At the DFT-PBEsol level, Hg2Mg3S4Se (R3m) (biaxially strained by -2% in the (0001) plane) shows a V/N of 24 Å^3/atom.
According to PBE+D3(BJ), Ga4N3P (P3m1) has a computed bandgap energy of 0.0 eV.
According to DFT-PBE, SnGeSi4N8 (Pm) (biaxially strained by +3% in the (001) plane) (remark: doubtful) has an energy difference ΔE with respect to the unstrained lattice of 20.90 meV atom⁻¹.
According to DFT-PBEsol, Cd2ZnTe3 (Cmc2_1) has a m_h* (harmonic average over directions) of 0.178 m₀.
At the DFT (LDA) level, Ga3AlN3P (P3m1) (applied [0001]–[1-100] shear of +6.75%) shows a density of states within about 0.2 eV of the Fermi energy of 0.056 states/eV per atom, an energy difference ΔE with respect to the unstrained lattice of 11.83 meV atom⁻¹ and a shear stress σ_s of 4.266 GPa.
At the EAM (force field) level, CoNiCu2 (Pmm2) (+2% uniaxial strain along [100]) shows a V/N of 12 Å^3/atom.
At the DFT-r2SCAN level, CaCo2O4 (Cmcm) shows a total energy with respect to the Pnma structure of 119.7 meV atom⁻¹.
According to PBE0@PBE, InGaAl4Sb6 (P3m1) has a computed E_g^dir of 1.549 eV.
According to DFT-PBEsol, rocksalt SnTe has a bulk elastic modulus of 47 GPa. Measurements on SnTe (Fm-3m) find a bulk modulus of 42 GPa (NaCl type, mean cation polyhedral modulus, equals crystal's by symmetry).
According to PET-MAD-S 1.6+D3(BJ) (machine-learned potential), Sn3S2Se4 (R3) (at a pressure of 2 GPa) has a V/N of 24 Å^3/atom.
At the GW (G₀W₀@PBE) level, GeHfO3 (Amm2) shows a computed E_g^dir of 4.106 eV.
At the DFT-r2SCAN level, ordered Sn0.25Ge0.75 (R3m) (uniaxial ε_[11-20] = -1.5%, ε_⊥ = 0) shows an average nearest-neighbor distance ⟨d_NN⟩ of 2.498 Å, a minimum first-shell coordination distance d_min of Ge of 2.449 Å and a maximum first-shell Ge–neighbour separation r_max of 2.646 Å.
According to DFT-PBE, δ-HfN (biaxially strained by +1.5% in the (001) plane) has a density of states within about 0.2 eV of the Fermi energy of 0.319 states/eV per atom, an average v_F of 10.38 10⁵ m/s, an energy difference ΔE with respect to the unstrained lattice of 9.937 meV atom⁻¹ and an average in-plane stress (tensile positive) of 8.821 GPa.
At the DFT (LDA) level, Si3CGe2 (Cm) (biaxially strained by +2% in the (010) plane) shows a density of states within about 0.4 eV of the Fermi energy of 0.172 states/eV per atom.
At the GFN1-xTB (tight binding) level, ordered Sn0.1Ge0.2Si0.7 (R3m) (remark: doubtful: the gap is so narrow that the bands may be crossed or inverted) shows a computed E_g^dir of 0.340 eV.
At the SevenNet-l3i5 (machine-learned potential) level, defect chalcopyrite CdIn2Te4 (I-4) shows a V/N of 37 Å^3/atom. In experiments on it, the volume is 34.10 Å³/atom (diffraction).
At the DFT-PBE level, Li2CO3 (C2/m) shows a m_e* of 1.68 m₀.
At the PET-MAD-S 1.6 (machine-learned potential) level, CdHgS2 (R3m) (-0.5% uniaxial strain along [11-20]) (remark: without LO-TO splitting) shows a highest-frequency Γ mode without LO–TO splitting of 290 cm-1.
At the SevenNet-l3i5 (machine-learned potential) level, Zr3HfS8 (P-4m2) shows a V/N of 21 Å^3/atom.
According to DFT-PBEsol, BaCl2 (P-62m) has a m_h* (harmonic average over directions) of 1.086 m₀.
At the DFT (LDA) level, PNbO4 (Cmmm) shows a ρ of 5.635 g/cc, an average nearest-neighbor distance ⟨d_NN⟩ of 1.749 Å, a lattice parameter a of 6.446 Å, a lattice constant b of 6.483 Å, a c lattice constant of 2.650 Å and a mean distance d_avg of the 6 nearest atoms from the P site of 1.714 Å.
At the DFT-PBE level, AuCu3-type LaPd3 shows a V/N of 19 Å^3/atom. Experiment gives it a volume of 18.89 Å³/atom (diffraction).
At the DFT-PBE level, AgCuIn (P3m1) shows a density of states within about 0.2 eV of the Fermi energy of 0.315 states/eV per atom.
According to DFT-r2SCAN, In2ZnF4 (I4/mmm) has a ρ of 5.248 g/cc, an average nearest-neighbor distance ⟨d_NN⟩ of 2.254 Å, a lattice parameter a of 4.061 Å, a c lattice constant of 14.24 Å and a mean distance d_avg of the 6 nearest atoms from the Zn site of 2.017 Å.
According to GW (G₀W₀@PBE), Li4BaSe2I2 (P4/mmm) has a computed bandgap energy of 3.1 eV.
According to rVV10, BiSbSe3 (R3m) (-0.5% biaxial strain in the (0001) plane) has an energy difference ΔE with respect to the unstrained lattice of 0.378 meV atom⁻¹ and an average in-plane stress (tensile positive) of -0.405 GPa.
At the WC level, zincblende Si0.5Ge0.5 shows a m_h* (harmonic average over directions) of 0.143 m₀, a G_VRH of 56.36 GPa, a Hill-averaged Young's modulus of 137.5 GPa, an elastic modulus C11 of 137.9 GPa and an elastic modulus C12 of 53.79 GPa.
According to PET-OMat-S (machine-learned potential), KLaSn2Se6 (P4/mmm) (remark: without LO-TO splitting) has a highest-frequency Γ mode without LO–TO splitting of 192 cm-1.
At the SevenNet-l3i5 (machine-learned potential) level, MgPb4Se3Te2 (Cm) (applied [100]–[010] shear of +2.25%) shows an energy difference ΔE with respect to the unstrained lattice of -3.690 meV atom⁻¹ and a shear stress σ_s of 0.275 GPa.
At the DFT-PBEsol level, Al6N5P (P3m1) shows a V/N of 12 Å^3/atom.
According to DFT (LDA), CaTe3 (P4/mmm) (remark: doubtful) has a density of states within about 0.2 eV of the Fermi energy of 0.284 states/eV per atom.
According to DFT-PBE, Dy6Co6P17 (I-43m) has a V/N of 17 Å^3/atom.